DFT results

C12H24MnN6O2S4 (space group P21/c), at 2 GPa by HSE06+D3(BJ) => net magnetization 0.10 μB/atom
SnZnSe2 (space group P3m1) by r2SCAN+D3(BJ) (remark: without LO-TO splitting) => highest phonon wavenumber at q = 0 (without LO–TO splitting) 266 cm^-1
Ga2SeTe2 (space group Imm2), +2.25% uniaxial strain along [100] by DFT (PBEsol) => E_strain 2.641 meV per atom, stress along the uniaxial loading direction (positive for tension) 1.347 GPa
hafnon (hafnium(IV) silicate), +0.5% biaxial strain in the (001) plane by GLLB-SC => theoretical band gap 8.79 eV; vs experiment: unstrained HfSiO4 (amorphous): band gap = 6.0 eV
WCo6Al5 (space group Cmmm), no spin by r2SCAN meta-GGA (remark: doubtful: it includes the strain energy of another functional's geometry) => total energy with respect to the ferromagnetically initialised solution 137.5 meV per Co atom
C6F6 (space group P21/c) by r2SCAN+D3(BJ) => unit cell dimension a 5.921 Å, cell parameter along the b axis 4.650 Å, c lattice constant 10.46 Å, density 2.168 g/cm³, avg. NN distance rNN 1.329 Å, β angle of the conventional unit cell 98.17 °; vs experiment: C6F6 (phase not stated): density = 2.7 g/cm³
Ga2Se3 (gallium sesquiselenide) (space group Pnma), on the lattice of Sb2Se3 by HSE06 hybrid DFT => strong-absorption onset (α = 10 μm⁻¹) 2.639 eV, R(589 nm) 25.39 %, n(589 nm) 3.012, optical extinction coefficient at a wavelength of 589 nm 0.228; vs experiment: unstrained Ga2Se3 (F-43m): refractive index = 2.7 (Wemple-DiDomenico fit to the index from reflectance below the gap)
Ba2TcSe4 (space group I4/mmm), -1.2% biaxial strain in the (100) plane by PET-OMAD-S (machine-learned potential) => E_strain 2.084 meV per atom, mean in-plane stress σ∥ (positive = tensile) -1.097 GPa
KNi2Sb2P2 (space group Immm) by LAK => theoretical band gap 0.00 eV
LaReIn5 (space group P4/mmm) by DFT-LDA => density of electronic states g(E) within roughly 0.2 eV on either side of the Fermi level 0.519 states/eV per atom
Hf4InGe (space group Cmmm) by HSE06 hybrid DFT => density of electronic states g(E) within roughly 0.2 eV on either side of the Fermi level 0.379 states/eV per atom
InAl6P2As5 (space group Imm2), on the lattice of GaAl6P2As5 by DFT (PBEsol) => theoretical band gap 1.17 eV
CaPt2ZnSn (space group P4/nmm) by PET-OMat-S (machine-learned potential) => frequency of the lowest Γ-point optical mode (negative values denote imaginary frequencies) 37.44 cm^-1
V2MoS2Se4 (space group P3m1) by r2SCAN+rVV10 => net magnetization 0.22 μB/atom
WV3O8 (space group Cmmm) by r2SCAN meta-GGA => heat of formation -2.60 eV atom⁻¹
Hf3NbCN3 (space group Amm2), -1.5% biaxial strain in the (001) plane by MS-PBEl => density of electronic states g(E) within roughly 0.2 eV on either side of the Fermi level 0.281 states/eV per atom